Simulation summary

| formula | symmetry | case | experimental value | theory | remark | result |
|---|---|---|---|---|---|---|
| Li2MnSiO4 | Fmm2 | +1% biaxial strain in the (100) plane | - | PBEsol | - | largest local spin magnetic moment μ_spin 4.339 Bohr magnetons; energy difference ΔE with respect to the unstrained lattice 0.910 meV per atom; average in-plane stress (σxx + σyy)/2 (tensile > 0) 1.757 GPa |
| Li₄Cr₃CoO₈ | P2 | - | - | PBE+U | - | largest local spin magnetic moment μ_spin 2.920 Bohr magnetons |
| calcite-type MnCO₃ | - | -1% biaxial strain parallel to (101̄0) | unstrained MnCO3 (calcite, R-3c): ordered moment = 5 μB (for Mn) | r2SCAN | - | largest local spin magnetic moment μ_spin 4.558 Bohr magnetons; energy difference ΔE with respect to the unstrained lattice 1.071 meV per atom; average in-plane stress (σxx + σyy)/2 (tensile > 0) -1.819 GPa |
| rutile FeF₂ | P4₂/mnm | +2% biaxial strain parallel to (001) | unstrained FeF2 (P42/mnm): ordered moment = 4 μB (for Fe, 23 K) | PBEsol | - | largest local spin magnetic moment μ_spin 3.439 Bohr magnetons |
| NiBr₂ | - | 2D sheet, -1% in-plane uniaxial strain perpendicular to the shortest lattice vector | - | PBE | - | largest local spin magnetic moment μ_spin 1.397 Bohr magnetons; energy difference ΔE with respect to the unstrained lattice 0.517 meV per atom; σ2D (uniaxial, tensile positive) -0.441 N/m |
| Cu2TlSe2O10 | C2/m | - | - | PBEsol | - | largest local spin magnetic moment μ_spin 0.017 Bohr magnetons |
| GdOsB₄ | Pbam | - | - | PBE+U | - | largest local spin magnetic moment μ_spin 6.860 Bohr magnetons |
| K₅Fe₃O₆ | I4̄2d | - | - | r2SCAN | - | largest local spin magnetic moment μ_spin 3.850 Bohr magnetons |
| Al₂RuFeO₆ | R3 | - | - | r2SCAN | - | largest local spin magnetic moment μ_spin 3.972 Bohr magnetons |
| BiMnO₃ | R3 | - | BiMnO3 (monoclinic perovskite, C2): ordered moment = 3.2 μB (for Mn, 20 K, neutron powder diffraction) | PBE | not the ground state | largest local spin magnetic moment μ_spin 4.105 Bohr magnetons |
| SnNiPF | P4/mmm | under 12 GPa pressure | - | HSE06 | doubtful: the cells may be in different spin or electronic states, so their differences needn't come from the stated change | largest local spin magnetic moment μ_spin 0.852 Bohr magnetons |
| MnS | R3̄m | +1.6% strain applied along the [0001] axis | unstrained MnS (α, Fm-3m): ordered moment = 5 μB (for Mn, 4.2 K) | revPBE+U | - | largest local spin magnetic moment μ_spin 4.519 Bohr magnetons |
| VP₂O₇ | P2₁/c | - | - | PBEsol | - | largest local spin magnetic moment μ_spin 0.804 Bohr magnetons |
| GdInN2 | R-3m | +2% biaxial strain in the (0001) plane | - | PBE | - | largest local spin magnetic moment μ_spin 6.753 Bohr magnetons; energy difference ΔE with respect to the unstrained lattice 10.78 meV per atom; average in-plane stress (σxx + σyy)/2 (tensile > 0) 6.078 GPa |
| Ca₃VO₄ | Pm3̄m | - | - | PW91+U | - | largest local spin magnetic moment μ_spin 2.658 Bohr magnetons |
| MnNi₂Cu | Cmmm | +0.5% strain applied along the [100] axis | - | LDA | - | largest local spin magnetic moment μ_spin 2.613 Bohr magnetons; energy difference ΔE with respect to the unstrained lattice 0.186 meV per atom; uniaxial tensile stress (negative in compression) 1.089 GPa |
| Cr₃FeO₆ | R3 | -1% biaxial strain parallel to (0001) | - | PBE | doubtful | largest local spin magnetic moment μ_spin 3.779 Bohr magnetons; energy difference ΔE with respect to the unstrained lattice 1.837 meV per atom |
| Fe₆TeSe₅ | R32 | - | - | r2SCAN | - | largest local spin magnetic moment μ_spin 3.150 Bohr magnetons |
| CdI2-type CoBr₂ | - | FM state | CoBr2 (P-3m1): ordered moment = 2.8 μB (for Co, neutron diffraction) | LDA (VWN) | - | largest local spin magnetic moment μ_spin 2.392 Bohr magnetons |
| MnBi₂Te₄ | - | 2D sheet | - | HSE06 | - | largest local spin magnetic moment μ_spin 4.470 Bohr magnetons |
| LiSr₅V₄O₁₅ | R3̄m | - | - | PBE+U | - | largest local spin magnetic moment μ_spin 0.590 Bohr magnetons |
| AgCrSe₂ | R3m | (101̄0)-layered antiferromagnetic order | AgCrSe2 (hexagonal delafossite-type, polar R3m): ordered moment = 2.53 μB (for Cr, 1.5 K, neutron powder diffraction) | PBEsol | - | largest local spin magnetic moment μ_spin 2.780 Bohr magnetons; total energy with respect to the ferromagnetically initialized calculation 31.84 meV per Cr atom |
| Y₂ScTiO₆ | I4/m | - | - | HSE06+D3(BJ)-ATM | - | largest local spin magnetic moment μ_spin 0.520 Bohr magnetons |
| EuAg5 | P6/mmm | +1% biaxial strain in the (0001) plane, other dimensions held | - | PBE | - | largest local spin magnetic moment μ_spin 6.614 Bohr magnetons; energy difference ΔE with respect to the unstrained lattice 1.610 meV per atom; average in-plane stress (σxx + σyy)/2 (tensile > 0) 1.298 GPa |